First-principles data

formula	symmetry	case	method	remark	theoretical band-gap energy [eV]	experiment
Al1 Mo1 Ni2	P4/mmm, No. 123	shear strain of +3% between the [110] and [001] directions	SCAN+rVV10	-	0.00	-
aluminum oxide	R-3, No. 148	-	evGW@r²SCAN	-	9.67	Al2O3 (α, R-3c): band gap = 8.7 eV (single crystal)
Cd1 Mg2 Te6 Zn3	P3m1, No. 156	+2.4% equibiaxial strain in (0001)	r²SCAN+D4	-	1.57	-
As2 Cd1 Mg1 Rb2	P-4m2, No. 115	in the K₂MgCdAs₂ lattice	HSE	-	1.41	-
chalcopyrite copper indium telluride	-	shear strain of +1.8% between the [110] and [001] directions	revTPSS	-	0.18	unstrained CuInTe2 (chalcopyrite, I-42d): band gap = 0.95 eV (298 K)
Ba1 Br4 Pb1	P-1, No. 2	-	HSE	-	3.75	-
Ba1 Mg1	Cmcm, No. 63	-	DFT-LDA	-	0.00	-
Ag1 C1 N1 O1	P2₁/m, No. 11	+2% equibiaxial strain in (001)	HSE06+D3	-	4.46	-
NaAlSe2	I-42d	-	HSE	-	3.68	-
Mo1 Si1	P4/nmm, No. 129	-	HSE	-	0.00	-
Li2 N2 Sn1	P-3m1, No. 164	-	r²SCAN	-	2.60	-
Al3 Ru1 Sn2 Y3	P-62m, No. 189	-	HSE	-	0.00	-
Al3 P2 Sb1	I-4m2, No. 119	-	WC	-	0.93	-
Ga2SeTe2	Imm2	-	GGA-PBEsol	-	0.95	Ga2SeTe2 (defect zincblende with ordered vacancy planes, F-43m): band gap = 1.22 eV (optical transmission and reflectance)
Ge1 Sn4 Te5	I4, No. 79	shear strain of +2.25% between the [100] and [001] directions	HSE	-	0.43	-
Bi1 Na1 Se2	R3m, No. 160	-	WC	-	0.75	-
Cs2LiBiCl6	Fm-3m	-	r²SCAN+SOC	-	2.91	-
Al2 C1 Y6	Fm-3m, No. 225	in the Y₆Al₂O lattice	WC	-	0.00	-
Hf1 Rh6 Ti1	P4/mmm, No. 123	-	rev-vdW-DF2	-	0.00	-
titanium digermanide	P6₂22, No. 180	-	r²SCAN-L	-	0.00	TiGe2 (Fddd): band gap = 0 eV (metallic, no gap)
Ca1 Cu2 Ge1 Ti1	I-4m2, No. 119	-	HSE	-	0.00	-
Ir1 Sc2 Zn1	Fm-3m, No. 225	-	HISS	-	0.00	-
WRu	P4/nmm	-	HSE	-	0.00	WRu (phase not stated): band gap = 0 eV (a metal, no gap)
O4 Pt1 Te1	I-4, No. 82	-	HSE	-	1.57	-
BaIrSiO6	P312	+1% uniaxial strain along [11-20]	HSE03	doubtful	0.70	-
tetragonal silicon disulfide	-	(001) biaxial strain, ε∥ = +1.6%, ε⊥ = 0	HSE	-	4.36	-
Al1 As1 Cd1 Se1	R3m, No. 160	-	HSE	-	1.95	-
C1 F2 In2	P-3m1, No. 164	-	GGA-PBEsol	-	0.00	-
Co1 V1	P2/m, No. 10	-	HSE	-	0.00	-
10H-zinc sulphide	P6₃mc, No. 186	-0.75% equibiaxial strain in (11-20)	HSE	-	3.42	unstrained ZnS (phase not stated): band gap = 3.6 eV (300 K)
Ga1 In4 Sb5	Imm2, No. 44	-2.4% equibiaxial strain in (001)	GGA-PBEsol	-	0.00	unstrained Ga0.2In0.8Sb (alloy, F-43m): band gap = 0.23 eV (polycrystal, 300 K, electrical and optical)
Cs2YbCl4	I4/mmm	-	M06-HF	4f levels left out	10.68	-